{"formula": "tetragonal FeSe", "sg": "I4̄m2", "xc": "r²SCANh", "calculated E_g [eV]": 2.05}
{"formula": "triclinic YTiRuO₆", "sg": "P1", "xc": "HSE06", "calculated E_g [eV]": 2.42}
{"formula": "CaAl3(NO2)F12", "sg": "C2/m", "xc": "HSE06", "calculated E_g [eV]": 5.59}
{"formula": "orthorhombic MnAlGe", "sg": "Imm2", "xc": "HSE06", "calculated E_g [eV]": 0.00, "measured": "MnAlGe (P4/nmm): band gap = 0 eV (metallic, no gap)"}
{"formula": "rhombohedral perovskite HgTiO₃", "sg": "R3c", "xc": "r²SCAN", "calculated E_g [eV]": 1.84}
{"formula": "Zn2SiAs2Se", "sg": "I-4m2", "xc": "HSE06", "calculated E_g [eV]": 1.19}
{"formula": "Ag2InGaTe4", "sg": "I-42m", "xc": "HSE06+D3", "calculated E_g [eV]": 0.76, "measured": "AgGa0.5In0.5Te2 (alloy, I-42d): band gap = 1.12 eV (film, 295 K, optical absorption edge)"}
{"formula": "monoclinic MgBe₂Te₃", "sg": "Cc", "xc": "r²SCAN+rVV10", "calculated E_g [eV]": 2.38}